First-principles data

In the lab, Bi1 In1 S3 (Pnma) shows a band gap of 1.3 eV (film, 500 nm, optical absorption). At the HSE06 hybrid DFT level, monoclinic Bi1 In1 S3 (space group #11) shows a calculated smallest direct gap of 2.15 eV. In experiments on ZrNiSn (F-43m), the smallest direct gap is 1.0 eV (half-Heusler, single crystal, optical reflectivity with Kramers-Kronig analysis). At the HSE06 hybrid DFT level, half-Heusler ZrNiSn (space group F-43m) shows a calculated smallest direct gap of 1.23 eV. According to r2SCANh, tetragonal Al2 Ge1 Te1 (space group #122) has a calculated smallest direct gap of 1.77 eV, a calculated band gap with SOC of 1.62 eV, a crystal density of 3.97 g/cc and a ΔE vs. competing phases of -10 meV/atom. According to HSE06 hybrid DFT, orthorhombic As1 Cd1 Cs2 Cu1 K2 Sn1 (space group #51) has a calculated smallest direct gap of 0.39 eV and a calculated band gap with SOC of 0.41 eV. At the r2SCAN+U level, monoclinic Cu4 O4 Pb1 Sr1 (space group #14) shows a calculated smallest direct gap of 1.73 eV and a calculated band gap with SOC of 1.65 eV. According to r2SCAN meta-GGA, YBiAl2O6 (space group R3) has a calculated smallest direct gap of 3.58 eV. At the r2SCAN meta-GGA level, tetragonal Rh4 Sb1 Sc3 Te3 Ti1 (space group #111) shows a calculated smallest direct gap of 0.96 eV. In experiments on Ga0.5In0.5As (alloy, F-43m), the band gap is 0.72 eV (polycrystal, 300 K, direct, n = 5e16 to 2.5e18 cm-3, photoconductivity). According to HSE06 hybrid DFT, CuAu-I ordered InGaAs2 (space group P-4m2) has a calculated smallest direct gap of 0.63 eV. At the HSE06 hybrid DFT level, tetragonal Bi2 Cl7 Se2 (space group #85) shows a calculated smallest direct gap of 2.23 eV. At the HSE06 hybrid DFT level, monoclinic Ge1 O16 Po7 (space group #15) shows a calculated smallest direct gap of 3.28 eV. At the HSE06 hybrid DFT level, monoclinic Cd1 I6 Zn2 (space group #7) shows a calculated smallest direct gap of 3.99 eV. Measurements on BN (hexagonal (layered), P63/mmc) find a smallest direct gap of 6.42 eV (film, 300 K, photocurrent excitation spectroscopy). At the r2SCAN meta-GGA level, r-boron nitride (space group #160) shows a calculated smallest direct gap of 5.34 eV. At the HSE06 hybrid DFT level, In2TeSe4 (space group I4/m) shows a calculated smallest direct gap of 2.21 eV. Experimentally, InS (Pnnm) has a smallest direct gap of 2.45 eV (single crystal, 290 K, electroreflectance), a band gap of 2.07 eV (orthorhombic, 4.2 K) and a density of 5.18 g/cm³. At the HSEsol level, orthorhombic indium(II) sulfide (space group #58) shows a calculated smallest direct gap of 2.48 eV, a calculated band gap with SOC of 2.04 eV, a crystal density of 5.18 g/cc and a ΔE vs. competing phases of -42 meV/atom. At the HSE06 hybrid DFT level, (NF3)(CF4) (space group P21/m) shows a calculated smallest direct gap of 9.17 eV. According to HSE06 hybrid DFT, monoclinic Ag1 In1 Mg2 Se4 (space group #8) has a calculated smallest direct gap of 1.16 eV. At the HSE06 hybrid DFT level, monoclinic Br1 F2 Sb1 (space group #4) shows a calculated smallest direct gap of 5.30 eV and a calculated band gap with SOC of 4.85 eV. According to HSE06 hybrid DFT, tetragonal Be1 O8 Si1 Ta2 (space group #119) has a calculated smallest direct gap of 4.90 eV, a calculated band gap with SOC of 4.74 eV, a crystal density of 7.46 g/cc and a ΔE vs. competing phases of 70 meV/atom. According to HSE06 hybrid DFT, orthorhombic ZnH2 (zinc dihydride) (space group #64) has a calculated smallest direct gap of 3.44 eV. According to HSE06 hybrid DFT, tetragonal Cs1 Ge1 Mg3 Sb1 (space group #129) has a calculated smallest direct gap of 1.01 eV and a crystal density of 3.84 g/cc. At the HSE06 hybrid DFT level, monoclinic F4 Mo1 Rb1 (space group #14) shows a calculated smallest direct gap of 4.11 eV. At the HSE06 hybrid DFT level, trigonal Bi8 S14 W7 (space group #143) shows a calculated smallest direct gap of 0.67 eV. In experiments on Ag1 Bi1 Pb1 Se3 (cubic, Fm-3m), the band gap is 0.48 eV. At the HSE06 hybrid DFT level, orthorhombic Ag1 Bi1 Pb1 Se3 (space group #44) shows a calculated smallest direct gap of 0.18 eV. At the HSEsol level, rhombohedral Al1 B2 Co1 O6 (space group #148) shows a calculated smallest direct gap of 4.40 eV, a crystal density of 4.41 g/cc and a ΔE vs. competing phases of 34 meV/atom. When SiS2 (orthorhombic, Ibam) is measured, the density is 2.02 g/cm³. According to HSE06 hybrid DFT, tetragonal SiS2 (silicon(IV) sulfide) (space group #132) has a calculated smallest direct gap of 4.89 eV, a crystal density of 1.46 g/cc and a ΔE vs. competing phases of -441 meV/atom. At the HSE06 hybrid DFT level, CoTaO4 (space group P-421m) shows a calculated smallest direct gap of 3.55 eV. At the r2SCAN+U level, monoclinic Mn4 O13 Sr7 (space group #14) shows a calculated smallest direct gap of 2.45 eV and a calculated band gap with SOC of 2.45 eV. According to HSE06 hybrid DFT, trigonal Hg1 Se2 Sn1 (space group #156) has a calculated smallest direct gap of 0.56 eV. At the HSE06 hybrid DFT level, BaSr3In5Ga3Ge15 (space group R3) shows a calculated smallest direct gap of 0.67 eV. According to r2SCANh, rhombohedral Nd1 O4 Pa1 (space group #166) (remark: 4f levels left out) has a calculated smallest direct gap of 4.76 eV and a calculated band gap with SOC of 4.40 eV. At the HSE06 hybrid DFT level, rhombohedral Al4 Ga1 P5 (space group #160) shows a calculated smallest direct gap of 3.08 eV and a calculated band gap with SOC of 2.17 eV. At the HSE06 hybrid DFT level, orthorhombic Mg1 Se2 (space group #58) shows a calculated smallest direct gap of 2.17 eV.